With PBE0@PBE, we obtain for RuLaBa2O6 (R-3, #148) (external pressure of 5 GPa) a total magnetic moment per atom of 0.30 μ_B/atom.

Calculations on MoTiN2 (P-3m1, #164) (+1.5% biaxial strain parallel to (0001)) with DFT (LDA) yield an average Fermi velocity of 3.353 10⁵ m/s, an energy relative to the unstrained structure of 9.038 meV per atom and a mean in-plane normal stress in the tension-positive convention of 9.850 GPa.

With DFT (r2SCAN), we obtain for GeSi4C4Sn (Imm2, #44) (+2% biaxial strain parallel to (001)) a N(E) within ~0.2 eV of E_F of 0.090 states/eV per atom.

With SevenNet-l3i5 (machine-learned potential), we obtain for NbTaLi2O6 (R-3, #148) (-0.75% [1-100] uniaxial strain) a mean atomic volume of 11.0 Å3/atom.

Calculations on SnGeSi14 (P-42m, #111) with rSCAN yield a computed minimum vertical band gap of 0.514 eV.

Calculations on GaInPAs (P-4m2, #115) ((001) plane strained biaxially by +1.5%, remaining dimensions unchanged) with DFT-PBEsol (remark: doubtful: the gap is so narrow that the bands may be inverted) yield a hole effective mass m_h* harmonically averaged over directions of 0.048 mₑ.

Calculations on Co6YCeB4 (P6/mmm, #191) (-3% biaxial strain parallel to (0001)) with DFT-PBEsol yield a unit cell dimension a of 4.807 Å, a unit-cell edge length c of 6.166 Å, a density of 8.423 g/cm³, an average nearest-neighbour interatomic distance of 2.190 Å, a minimum first-shell distance around Y of 2.775 Å and a distance from yttrium to the furthest atom in its first coordination sphere of 3.083 Å.

Calculations on GaIn2PAs2 (P3m1, #156) with DFT-PBEsol yield a unit cell dimension a of 4.156 Å, a unit-cell edge length c of 10.21 Å, a density of 5.222 g/cm³, an average nearest-neighbour interatomic distance of 2.506 Å, a minimum first-shell distance around In of 2.539 Å and a distance from indium to the furthest atom in its first coordination sphere of 2.640 Å.

With HSE06@PBE, we obtain for LiTaO3 (P4/mbm) a computed bandgap of 4.16 eV. In experiments on LiTaO3 (near-stoichiometric ferroelectric LiTaO3, R3c), the optical gap is 4.7 eV (UV-visible-NIR absorption).

With DFT (LDA), we obtain for AlGa2ScN4 (Cm, #8) (remark: doubtful: it includes the strain energy of another functional's geometry) a formation energy per atom of -1.28 eV per atom.

Calculations on AuPdCs2F6 (Fm-3m, #225) with DFT-PBE yield a N(E) within ~0.2 eV of E_F of 0.311 states/eV per atom.

Calculations on Ir4SiGe (P-6m2, #187) with rVV10 yield a N(E) within ~0.2 eV of E_F of 0.487 states/eV per atom.